Simulation summary

Q: What does hybrid DFT (HSE06) give for AgLi2NaI4 (I-42m, tetragonal)?
A: The lattice constant a is 6.640 Å, the lattice constant c is 13.24 Å, the density is 3.711 g/cm³ and the mean distance to the nearest neighbour is 2.835 Å.

Q: What does hybrid DFT (HSE06) give for Sr2HfPtO6 (Fm-3m) (at 10 GPa)?
A: The calculated band gap is 3.9 eV.

Task: estimate the hybrid DFT (HSE06) result for W3TiHf2C2 (P3m1, trigonal).
Answer: density of states within about 0.2 eV of the Fermi level 0.522 states/eV per atom

Q: What does SevenNet-0 (machine-learned potential) give for Pd3Co8 (C2/m, monoclinic)?
A: The lowest optical phonon at the zone centre (negative if imaginary) is 67.56 cm⁻¹.

Q: What does hybrid DFT (HSE06) give for ScPO4 (scandium orthophosphate) (P6222, hexagonal)?
A: The calculated band gap is 6.9 eV.
Experimentally, ScPO4 (I41/amd) has an optical gap of 7.5 eV (powder, exciton peak in VUV luminescence excitation spectrum).

Task: estimate the DFT (r2SCAN) result for RuPd2Au6 (Immm).
Answer: spin polarisation near the Fermi level -51.43 %

Q: What does PBE0 give for Hg5PbS4Se2 (P3m1, trigonal) (remark: doubtful)?
A: The calculated smallest direct gap is 1.044 eV.

Task: estimate the PET-OMat-S (machine-learned potential) result for Cu2Y2Li (P4/mbm, tetragonal).
Answer: bulk modulus 56 GPa

Q: What does DFT (PBEsol) give for chalcopyrite silver indium ditelluride?
A: The elastic constant C44 is 20.06 GPa, the Poisson's ratio (Hill average) is 0.354, the longitudinal speed of sound in a polycrystal is 3.253 km/s, the transverse speed of sound in a polycrystal is 1.547 km/s and the elastic Debye temperature is 161.6 K.
Measurements on it find a longitudinal speed of sound of 3.159 km/s (diamond-like, ceramic, ultrasonic resonance interference), a transverse speed of sound of 1.5 km/s (at room temperature, by ultrasonic pulse-echo, on a polycrystal) and a Debye temperature of 156 K (calorimetric, low-temperature heat capacity).

Q: What does hybrid DFT (HSE06) give for L12 GaFe3 (Pm-3m, cubic) (+2% uniaxial strain along [110])?
A: The density of states within about 0.2 eV of the Fermi level is 0.390 states/eV per atom, the spin polarisation near the Fermi level is -33.59 % and the largest spin moment on one atom is 2.926 μB.
Experimentally, unstrained GaFe3 (Fm-3m) has an ordered moment of 2.18 μB (for Fe, 298 K, site D).

Q: What does TM give for Mn3Ge (Pm-3m) (+3% uniaxial strain along [001], other dimensions held)?
A: The magnetic moment is 1.4 μB per atom.
In the lab, unstrained Mn3Ge (D0_22, I4/mmm) shows a saturation moment per atom of 0.23 μB (298 K, composition Mn3.4Ge).

Q: What does r²SCAN+D3(BJ) give for Ag6Au (R-3m, rhombohedral) (at 10 GPa)?
A: The density of states within about 0.2 eV of the Fermi level is 0.256 states/eV per atom.

Task: estimate the hybrid DFT (HSE06) result for CaGa2Bi2 (P63/mmc).
Answer: bulk modulus 41 GPa

Task: estimate the DFT (r2SCAN) result for Sc4AsS4 (C2/m, monoclinic) (+1.5% uniaxial strain along [100]).
Answer: volume 21 Å³ per atom

Task: estimate the HSE06+BSE result for Al2Ga2NAs3 (P-4m2, tetragonal) (+2.25% biaxial strain in the (001) plane).
Answer: median energy of the optical transitions 4.478 eV

Q: What does DFT (PBEsol) give for Tl2NaKCl8 (I-4, tetragonal) (-3% uniaxial strain along [100])?
A: The electron effective mass is 0.51 electron masses.

Task: estimate the DFT (PBEsol) result for Nb2Ca4O9 (P63/m, hexagonal).
Answer: electron effective mass 1.86 electron masses

Task: estimate the r²SCAN+D3(BJ) result for CdI2-type hafnium(IV) selenide.
Answer: bulk modulus 35 GPa

Task: estimate the PET-OMat-S (machine-learned potential) result for InN (indium(III) nitride) (P42/mnm, tetragonal).
Answer: formation energy 0.1 eV per atom
When InN (wurtzite, P63mc) is measured, the formation enthalpy is -0.0912 eV/atom (298 K).

Q: What does r²SCAN+rVV10 give for Pt2VSSe5 (P3m1, trigonal) (no spin)?
A: The calculated band gap is 0.0 eV.

Q: What does ωB97X give for ZnHg5Se5Te (P3, trigonal) (on the lattice of Cd5ZnSe5Te)?
A: The calculated band gap is 4.2 eV.

Q: What does DFT (PBEsol) give for GaVO4 (gallium orthovanadate) (Cmmm, orthorhombic)?
A: The volume is 10 Å³ per atom.

Task: estimate the HSE06@PBE result for Al6AsP5 (Cm, monoclinic).
Answer: calculated smallest direct gap 2.447 eV

Q: What does r²SCAN+D3(BJ) give for C4H6I2N2Zn (Cmcm, orthorhombic) (remark: without LO-TO splitting)?
A: The highest zone-center phonon is 3143 cm⁻¹.

Q: What does DFT (r2SCAN) give for BaSbAs2 (C2/m, monoclinic)?
A: The shortest distance from As to its first shell of neighbours is 2.470 Å and the longest distance from As to its first shell of neighbours is 2.646 Å.

Task: estimate the DFT (PBEsol) result for SnTe (P63/mmc).
Answer: density of states within about 0.2 eV of the Fermi level 0.199 states/eV per atom and mean Fermi velocity 6.667 10⁵ m/s

Q: What does r²SCAN+rVV10 give for PtSnTiS6 (Cm, monoclinic)?
A: The calculated band gap is 1.1 eV.

Q: What does PET-OMAD-S (machine-learned potential) give for NaCl-type lutetium monobismuthide (remark: without LO-TO splitting)?
A: The highest zone-center phonon is 99 cm⁻¹.

Q: What does revTPSS give for HgCd2MgS4 (I-42m, tetragonal)?
A: The onset of strong absorption (10 per μm) is 2.757 eV, the reflectance at 589 nm is 20.84 %, the refractive index at 589 nm is 2.652, the extinction coefficient at 589 nm is 0.252, the refractive index at 193 nm is 2.172 and the extinction coefficient at 193 nm is 1.593.

Task: estimate the DFT (PBEsol) result for Zn6SSe2Te3 (Aem2, orthorhombic).
Answer: hole mass (harmonic mean over directions) 0.205 m_e, shear modulus (Hill average) 26.69 GPa, Young's modulus (Hill average) 69.46 GPa, highest zone-centre vibration of the computed cell 287.1 cm⁻¹, energy relative to the Pmm2 order -1.049 meV/atom and Poisson's ratio (Hill average) 0.301

Q: What does PET-OMAD-S+D3(BJ) (machine-learned potential) give for V2MgO2F8 (C2/m, monoclinic) (+2% biaxial strain in the (001) plane, other dimensions held)?
A: The energy relative to the unstrained cell is 2.775 meV/atom and the mean in-plane stress, positive in tension is 1.546 GPa.

Q: What does r²SCAN+rVV10 give for Na6AsPS8 (Pm, monoclinic) (-1% uniaxial strain along [001]) (remark: doubtful)?
A: The electron effective mass is 2.01 electron masses.